First-principles data

1. CrMoN$_{2}$ [R-3m]: LDA (remark: not the ground state) net magnetization 0.6 μB per atom
2. Li2SbNbO6 [R-3], -0.75% uniaxial strain along [0001]: GGA-PBEsol a-axis length 5.163 Å, c-axis lattice parameter 13.63 Å, mass per unit volume 5.139 g/cc, average distance from each atom to its closest neighbor 1.971 Å, minimum first-shell distance around Li 1.968 Å, longest center-to-vertex distance in the Li coordination polyhedron 1.968 Å
3. Al$_{2}$As$_{3}$In [P3m1]: PET-MAD-S 1.6 (machine-learned potential) B$_{0}$ 64 GPa
4. S$_{2}$SiTi [Pmm2], uniaxial strain ε = +1.5% along [100]: PBE+D3(BJ) longest center-to-vertex distance in the Ti coordination polyhedron 2.524 Å, avg. transverse strain ε$_{T}$ -0.490 %
5. Ta6NbC7 [R-3m], at 9 GPa: GGA-PBEsol theoretical bandgap 0.0 eV
6. Cl$_{6}$CsPb$_{2}$Rb [P4/mmm]: PBE+D3(BJ) electron band mass 0.26 mₑ
7. wurtzite CdSe [P6$_{3}$mc]: HSE06 theoretical bandgap 1.2 eV; vs experiment: band gap = 1.74 eV (α, 298 K)
8. CuNa$_{2}$O$_{6}$Si$_{2}$ [P2$_{1}$/c]: SevenNet-0 (machine-learned potential) Hill shear modulus 20.31 GPa, E$_{VRH}$ 52.04 GPa, Voigt-Reuss-Hill Poisson ratio ν$_{VRH}$ 0.281, longitudinal wave speed c$_{L}$ in a polycrystal 4.769 km s⁻¹, polycrystalline transverse sound velocity 2.631 km s⁻¹, θ$_{D}$^el 366.9 K
9. 1T-NbSe$_{2}$ [P-3m1], -1.5% equibiaxial strain in (0001): LDA theoretical bandgap 0.0 eV; vs experiment: unstrained NbSe2 (P63/mmc): band gap = 0 eV (a metal, no gap)
10. NbO$_{6}$Zr$_{2}$ [P-3m1], -0.5% equibiaxial strain in (11-20): PET-OMat-S (machine-learned potential) mean atomic volume 11 Å^3/atom
11. HgPbSeTe [R3m]: GGA-PBEsol (remark: doubtful: the gap is so narrow that the bands may be crossed or inverted) theoretical direct gap E$_{g}$,dir 0.248 eV
12. Al3B3As4P2 [Amm2]: PBE+D3(BJ) (remark: doubtful: the gap is so narrow that the bands may be inverted) electron band mass 0.54 mₑ
13. Ag$_{3}$Cu$_{3}$Sn$_{2}$ [Pm], +2% (100) biaxial strain, out-of-plane dimension fixed: GGA-PBE DOS within ~0.2 eV of E$_{F}$ 0.298 states/eV per atom, strain energy per atom 7.523 meV atom⁻¹, average in-plane stress (σ$_{xx}$ + σ$_{yy}$)/2 (tensile > 0) 3.491 GPa
14. NbO$_{4}$Ta [Cmmm], at 20 GPa: r²SCAN mean atomic volume 11 Å^3/atom
15. Zr5S9Se [P3m1]: MACE-MPA-0+D3(BJ) (machine-learned potential) wavenumber of the lowest-lying optical phonon at the Brillouin zone centre (negative if imaginary) 12.99 cm^-1
16. MoO$_{9}$Te$_{2}$ [P-3m1], at 15 GPa: GGA-PBE theoretical direct gap E$_{g}$,dir 1.378 eV
17. NiPdZn$_{2}$ [P4/mmm]: PET-OMat-S (machine-learned potential) enthalpy of formation -0.4 eV/atom
18. AlGaSb$_{2}$ [R3m]: PET-OMAD-S+D3(BJ) (machine-learned potential) mean atomic volume 28 Å^3/atom
19. GdNiSb [F-43m]: GGA-PBE wavenumber of the lowest-lying optical phonon at the Brillouin zone centre (negative if imaginary) 151.4 cm^-1
20. wurtzite InN [P6$_{3}$mc]: GGA-PBEsol mean atomic volume 15 Å^3/atom; vs experiment: volume = 15.39 Å³/atom (diffraction)
21. B2NP [Cm], +1.5% biaxial strain in the (001) plane: GGA-PBE theoretical bandgap 1.1 eV
22. Al$_{2}$Ba$_{3}$Sn$_{2}$ [Immm], +1.6% equibiaxial strain in (001): r²SCAN mean atomic volume 37 Å^3/atom; vs experiment: unstrained Al2Ba3Sn2 (Immm): volume = 35.41 Å³/atom (diffraction)
23. PW [P-6m2], at 10 GPa: GGA-PBE DOS within ~0.2 eV of E$_{F}$ 0.367 states/eV per atom, average v$_{F}$ 7.029 10⁵ m/s
24. Ba$_{2}$O$_{6}$PbZr [P4/mmm], +2.4% equibiaxial strain in (001): GGA-PBEsol out-of-plane strain normal to (001) -1.225 %
25. Bi$_{4}$BrO$_{4}$Sb [C2/m]: GGA-PBE mass per unit volume 8.765 g/cc, average distance from each atom to its closest neighbor 2.518 Å, a-axis length 13.45 Å, b-axis length 3.985 Å, c-axis lattice parameter 8.124 Å, conventional-cell β 106.5 degrees
26. 1T-PtSe$_{2}$, -3% equibiaxial strain in (0001): rev-vdW-DF2 DOS within ~0.2 eV of E$_{F}$ 0.144 states/eV per atom, strain energy per atom 19.66 meV atom⁻¹, average in-plane stress (σ$_{xx}$ + σ$_{yy}$)/2 (tensile > 0) -4.675 GPa
27. B$_{5}$InP$_{6}$ [Amm2]: r2SCAN+rVV10 enthalpy of formation 0.2 eV/atom
28. MoO$_{12}$W$_{3}$ [P4/mmm], -2% equibiaxial strain in (110): LDA a-axis length 7.558 Å, c-axis lattice parameter 3.710 Å, mass per unit volume 6.582 g/cc, average distance from each atom to its closest neighbor 1.871 Å, minimum first-shell distance around O 1.855 Å, longest center-to-vertex distance in the O coordination polyhedron 1.896 Å
29. Cl$_{6}$K$_{2}$WZr [P-3m1]: HSE06@PBE theoretical direct gap E$_{g}$,dir 0.966 eV
30. BaBrI [P3m1]: rev-vdW-DF2 mass per unit volume 4.170 g/cc, average distance from each atom to its closest neighbor 3.310 Å, a-axis length 5.043 Å, c-axis lattice parameter 6.221 Å, ⟨d$_{NN}$⟩ (Ba site, 6-fold coordination) 3.353 Å; vs experiment: BaBrI (Pnma): density = 5.2 g/cm³ (single crystal, Eu-doped)
31. MoS$_{4}$Sn, two-dimensional (2D) nanosheet, isotropic in-plane strain of +1%: RPBE work function 5.9 eV
32. Cd$_{3}$O$_{8}$Sc$_{2}$Si [Cm]: GGA-PBE (remark: doubtful) reciprocal of the direction-averaged inverse hole effective mass 2.383 mₑ